{"formula": "GeSi2", "sg": "P2/m", "case": "B-on-Si substitution (next to 4 Si), 3.12% B substitution", "xc": "rev-vdW-DF2", "calculated largest energy gap near the Fermi level [eV]": 0.524, "calculated occupied-unoccupied gap [eV]": 0.000}
{"formula": "Ga4SrO7", "sg": "Pmn21", "xc": "r2SCAN+D4", "calculated largest energy gap near the Fermi level [eV]": 3.371, "calculated occupied-unoccupied gap [eV]": 3.371}
{"formula": "In2MoSbO8", "sg": "Cmmm", "xc": "DFT (LDA)", "remark": "not the ground state; doubtful", "calculated largest energy gap near the Fermi level [eV]": 0.596}
{"formula": "ScAgP2Se6", "case": "S substituting for Se in a sheet, 1 in 18", "xc": "hybrid DFT (HSE06)", "calculated largest energy gap near the Fermi level [eV]": 2.707, "calculated occupied-unoccupied gap [eV]": 2.707}
{"formula": "AlYGe2O7", "sg": "C2", "case": "neutral Ge self-interstitial, supercell of 33 atoms", "xc": "r2SCANh", "calculated largest energy gap near the Fermi level [eV]": 3.228, "calculated occupied-unoccupied gap [eV]": 3.228}
{"formula": "Bi4Ge3O12", "sg": "I-43d", "case": "Si substituting for Bi, 1 in 8", "xc": "DFT (PBEsol)", "remark": "doubtful", "calculated largest energy gap near the Fermi level [eV]": 1.586, "experiment": "undoped Bi4Ge3O12 (eulytite, I-43d): band gap = 4.1 eV (298 K, approximate value)"}
{"formula": "Cu2BaO2", "sg": "I41/amd", "xc": "CAM-B3LYP", "calculated largest energy gap near the Fermi level [eV]": 5.657, "calculated occupied-unoccupied gap [eV]": 5.657}
{"formula": "ordered W0.75Mo0.25O3", "sg": "Pmm2", "case": "vanadium-on-W substitution (site 2 of 2), sublattice concentration 1/6", "xc": "DFT (PBEsol)", "calculated largest energy gap near the Fermi level [eV]": 0.406, "calculated occupied-unoccupied gap [eV]": 0.000}
{"formula": "rhombohedral BiAlO3", "sg": "R3c", "case": "Au substituting for Al, 1 in 8", "xc": "DD-RSH-CAM", "remark": "doubtful", "calculated largest energy gap near the Fermi level [eV]": 3.523}
{"formula": "LaRbS2", "sg": "R-3m", "case": "neutral La vacancy, supercell of 28 atoms", "xc": "r2SCAN0", "calculated largest energy gap near the Fermi level [eV]": 2.927, "calculated occupied-unoccupied gap [eV]": 1.362, "net spin magnetization integrated over the cell [μ_B]": 3, "maximum site-projected spin moment [μ_B]": 0.302, "experiment": "LaRbS2 (R-3m): optical gap = 3.84 eV (at room temperature, from photoluminescence excitation spectra, on an Eu-doped single crystal)"}
{"formula": "tetragonal SiS2", "sg": "I-42d", "xc": "CAM-B3LYP", "calculated largest energy gap near the Fermi level [eV]": 7.305, "calculated occupied-unoccupied gap [eV]": 7.305}
{"formula": "SnCa2O4", "sg": "Pbam", "xc": "r2SCAN+rVV10", "calculated largest energy gap near the Fermi level [eV]": 3.508, "calculated occupied-unoccupied gap [eV]": 3.508, "experiment": "band gap = 5.05 eV"}